Simulation summary

BaBiO₃ [P2₁/c]; r2SCAN meta-GGA; incompressibility: 74 GPa [observed: BaBiO3 (C2/m): bulk modulus 157 GPa (high-pressure X-ray diffraction)]
RbZr₅Ta₂N₈ [R-3m]; r2SCAN meta-GGA; cell volume per atom: 12.5 Å^3/atom
BiSbO₄ [Pnna]; HSE06 hybrid DFT; calculated Eg (with SOC): 3.99 eV; decomposition energy (negative if stable): -68 meV/atom
Be₆PbGe₅P₁₂(2 3 1) surface [P1]; r2SCAN meta-GGA; surface energy per unit area: 1.05 J/m²
Si₂BP [I-42d]; r2SCAN meta-GGA; cell volume per atom: 15.2 Å^3/atom
CuSiAsS(11-20) surface [R3m]; r2SCAN meta-GGA; surface energy per unit area: 0.63 J/m²
GaS [C2/m]; r2SCAN meta-GGA; E_f: -0.74 eV atom⁻¹ [observed: GaS (P63/mmc): formation enthalpy -210 kJ/mol (298 K, thermochemical tables)]
orthorhombic MnGeN₂(1 0 0) surface; r2SCAN meta-GGA; surface energy per unit area: 1.67 J/m²